Simulation summary

Within HSE06@PBE, alpha-silicon nitride (+2.4% biaxial strain parallel to (11-20)) is found to have a calculated bandgap energy of 6.0 eV. Experimentally, unstrained Si3N4 (P31c) has an optical gap of 5.6 eV (powder, diffuse reflectance edge).

Within r²SCAN+rVV10, HfTiS4 [P-3m1] (+1.2% uniaxial strain along [0001]) is found to have a calculated bandgap energy of 0.6 eV.

scandium yttrium gallium nitride (ScYGaN3) [Cm] (keeping the ScInGaN3 lattice) was studied in PBE0, where its calculated bandgap energy equals 4.2 eV.

Within AM05, strontium lead titanium sulfide (SrPbTi2S6) [P4/mmm] (pressure: 3 GPa) is found to have a calculated bandgap energy of 0.0 eV.

calcium hafnium tungsten sulfide (CaHf2W2S6) [P4/mmm] (pressure: 10 GPa) was studied in PW91, where its calculated bandgap energy equals 0.0 eV.

NaCl-type lithium fluoride was studied in HSE06@PBE, where its calculated bandgap energy equals 12.1 eV. In the lab, LiF (Fm-3m) shows a band gap of 13.7 eV (single crystal, direct).

Y2CoSn8 intermetallic [P4/mmm] was studied in DFT-PBEsol, where its calculated bandgap energy equals 0.0 eV.

Within DFT (LDA), lanthanum gallium scandium oxide (La2GaScO6) [P4/mmm] (pressure: 10 GPa) is found to have a calculated bandgap energy of 2.8 eV.

Within GW (G₀W₀@PBE), CaCO3 (calcium carbonate) [Ama2] is found to have a calculated bandgap energy of 7.3 eV.

Within HSEsol, MoSTe [R3m] (+1.2% biaxial strain in the (0001) plane) is found to have a calculated bandgap energy of 0.7 eV.

Within DFT-PBE, iron nickel boride (Fe3NiB4) [Cm] is found to have a calculated bandgap energy of 0.0 eV.

Within PBE+D3(BJ), ordered W0.5Mo0.5Se2 [P-6m2] (+0.75% biaxial strain parallel to (0001)) is found to have a calculated bandgap energy of 0.8 eV. Measurements on W0.5Mo0.5Se2 (monolayer, P63/mmc) find an optical gap of 1.57 eV (monolayer, 300 K, photoluminescence).

SnSi2O6 [C222] (keeping the GeSi2O6 lattice) was studied in rSCAN, where its calculated bandgap energy equals 3.9 eV.

Within DFT-r2SCAN, Cd5ZnS5Se [P31m] is found to have a calculated bandgap energy of 1.6 eV.

WSSe [R3m] (+1.5% (0001) biaxial strain, out-of-plane dimension fixed) was studied in SCAN, where its calculated bandgap energy equals 1.0 eV. In experiments on WSSe (R3m), the optical gap is 1.84 eV (film, 1 layer, photoluminescence band centre).

MgAl intermetallic [P4/mmm] was studied in AM05, where its calculated bandgap energy equals 0.0 eV. In the lab, MgAl (phase not stated) shows a band gap of 0 eV (metallic, no gap).

ZrCoBi intermetallic [F-43m] (ε_[110] = +1.5%, uniaxial) was studied in GW (G₀W₀@PBE), where its calculated bandgap energy equals 1.2 eV.

Within B3LYP, cesium lutetium hafnium oxide (CsLuHf2O6) [Amm2] (pressure: 1.5 GPa) is found to have a calculated bandgap energy of 5.9 eV.

Within DFT (LDA), Mo2Ru intermetallic [Fm-3m] (pressure: 3 GPa) is found to have a calculated bandgap energy of 0.0 eV.

Within vdW-DF-cx, Ru3Ni2 intermetallic [P4/mmm] is found to have a calculated bandgap energy of 0.0 eV.

Sb2S3 (antimony trisulfide) [R-3m] (+1.5% (0001) biaxial strain, out-of-plane dimension fixed) was studied in PBE+D3(BJ), where its calculated bandgap energy equals 0.2 eV. Measurements on unstrained Sb2S3 (orthorhombic) find a band gap of 1.7 eV (0 K, approximate).

Within DFT-PBEsol, MgMn6Sn6 intermetallic [P6/mmm] (-0.5% biaxial strain parallel to (0001)) is found to have a calculated bandgap energy of 0.0 eV.

Within GFN1-xTB (tight binding), a 2D sheet of ordered Mo0.25W0.75S0.5Se1.5 (in-plane εxx = εyy = -3%) is found to have a calculated bandgap energy of 1.9 eV.

Sc3InN4 [P4/mmm] was studied in PBE0, where its calculated bandgap energy equals 2.1 eV.

Within WC+SOC, LiAlPtSn [F-43m] is found to have a calculated bandgap energy of 0.0 eV.

ordered Ga0.5Al1.5O3 [R3] (ε_[0001] = +3%, uniaxial) was studied in HSE06@PBE, where its calculated bandgap energy equals 6.4 eV. Experiment gives Ga0.5Al1.5O3 (alloy, R-3c) a band gap of 7.88 eV (film, XPS energy-loss onset).

Within rev-vdW-DF2, SnWS2Se2 [P-6m2] is found to have a calculated bandgap energy of 0.0 eV.

Within DFT-r2SCAN, InGaAl2N4 [P-6m2] is found to have a calculated bandgap energy of 1.8 eV.

Within DFT-PBE, V5Si3 (pentavanadium trisilicide) [P63/mcm] is found to have a calculated bandgap energy of 0.0 eV. As measured, V5Si3 (I4/mcm) has a band gap of 0 eV (metallic, no gap).

IrAgCd4Al2 intermetallic [R3m] (pressure: 20 GPa) was studied in DFT (LDA), where its calculated bandgap energy equals 0.0 eV.

Within HSE03, GaAl2N3 [Cm] (Cm order with 39% unlike pairs) is found to have a calculated bandgap energy of 4.2 eV. In experiments on GaAl2N3 (alloy, P63mc), the band gap is 4.87 eV (film, optical transmittance and reflectance).

Within DFT-PBEsol, a 2D sheet of GeSc2S2Te2 is found to have a calculated bandgap energy of 0.0 eV.